First-principles data

* ZB indium monophosphide, -1% uniaxial strain along [111]: GGA-PBEsol longitudinal wave velocity of the polycrystalline aggregate 4.822 km/s, polycrystalline shear wave velocity 2.592 km/s, Debye temperature ΘD from the average sound velocity 293.9 K; vs lab value: unstrained InP (F-43m): longitudinal speed of sound = 5.16 km/s, transverse speed of sound = 3.08 km/s, Debye temperature = 420 K
* antifluorite Mg2Ge in Fm-3m, at 1.5 GPa: GGA-PBEsol longitudinal wave velocity of the polycrystalline aggregate 6.089 km/s, polycrystalline shear wave velocity 3.754 km/s, Debye temperature ΘD from the average sound velocity 447.7 K; vs lab value: Mg2Ge (Fm-3m) at ambient pressure: Debye temperature = 488 K (calorimetric, specific heat)
* antifluorite dilithium selenide: PET-OMAD-S (machine-learned potential) longitudinal wave velocity of the polycrystalline aggregate 4.730 km/s, polycrystalline shear wave velocity 2.853 km/s, Debye temperature ΘD from the average sound velocity 361.5 K
* MgO in Fm-3m, +1.5% shear strain between [110] and [001]: GGA-PBEsol longitudinal wave velocity of the polycrystalline aggregate 9.523 km/s, polycrystalline shear wave velocity 5.911 km/s, Debye temperature ΘD from the average sound velocity 920.3 K; vs lab value: unstrained MgO (Fm-3m): longitudinal speed of sound = 9.32 km/s (293 K), Debye temperature = 946 K (limit as T approaches 0 K); unstrained MgO (periclase, Fm-3m): transverse speed of sound = 5.997 km/s (polycrystal, 298 K, ultrasonic interferometry)
* half-Heusler NiScSb in F-43m, no. 216: PET-OMAD-S (machine-learned potential) longitudinal wave velocity of the polycrystalline aggregate 5.310 km/s, polycrystalline shear wave velocity 3.039 km/s, Debye temperature ΘD from the average sound velocity 381.3 K
* Si4GeC3 in P-43m: GGA-PBEsol longitudinal wave velocity of the polycrystalline aggregate 9.132 km/s, polycrystalline shear wave velocity 5.408 km/s, Debye temperature ΘD from the average sound velocity 766.4 K
* w-boron nitride: GGA-PBEsol longitudinal wave velocity of the polycrystalline aggregate 16.09 km/s, polycrystalline shear wave velocity 10.55 km/s, Debye temperature ΘD from the average sound velocity 1906 K; vs lab value: longitudinal speed of sound = 16000 m/s (wurtzite, orientational average, inelastic X-ray scattering), transverse speed of sound = 11450 m/s (wurtzite, orientational average, inelastic X-ray scattering), Debye temperature = 1400 K (wurtzite, 300 K)
* AuGa2 in Fm-3m: PET-MAD-S 1.6 (machine-learned potential) longitudinal wave velocity of the polycrystalline aggregate 3.382 km/s, polycrystalline shear wave velocity 1.383 km/s, Debye temperature ΘD from the average sound velocity 175.2 K; vs lab value: Debye temperature = 192 K (CaF2 type, calorimetric, from 1.4-4.2 K heat capacity, low-temperature calorimetry)
* ordered Ga0.5Al0.5N in P4/mmm, no. 123, -1.5% uniaxial strain along [110]: GGA-PBEsol longitudinal wave velocity of the polycrystalline aggregate 9.272 km/s, polycrystalline shear wave velocity 5.648 km/s, Debye temperature ΘD from the average sound velocity 898.5 K
* rock salt hafnium(III) nitride, at 6 GPa: PET-OMAD-S (machine-learned potential) longitudinal wave velocity of the polycrystalline aggregate 5.787 km/s, polycrystalline shear wave velocity 3.366 km/s, Debye temperature ΘD from the average sound velocity 498.2 K; vs lab value: HfN (B1, Fm-3m) at ambient pressure: Debye temperature = 421 K (calorimetric, computed per mole of metal atoms, not per mole of all atoms, low-temperature specific heat)
* alpha-lithium aluminium oxide in R-3m, no. 166, +2.25% shear strain between [0001] and [1-100]: GGA-PBEsol longitudinal wave velocity of the polycrystalline aggregate 9.246 km/s, polycrystalline shear wave velocity 5.617 km/s, Debye temperature ΘD from the average sound velocity 921.4 K; vs lab value: unstrained LiAlO2 (phase not stated): Debye temperature = 676 K (calorimetric, low-temperature heat capacity)
* CsCl-type PdBe: PET-OMat-S (machine-learned potential) longitudinal wave velocity of the polycrystalline aggregate 5.451 km/s, polycrystalline shear wave velocity 2.682 km/s, Debye temperature ΘD from the average sound velocity 399.7 K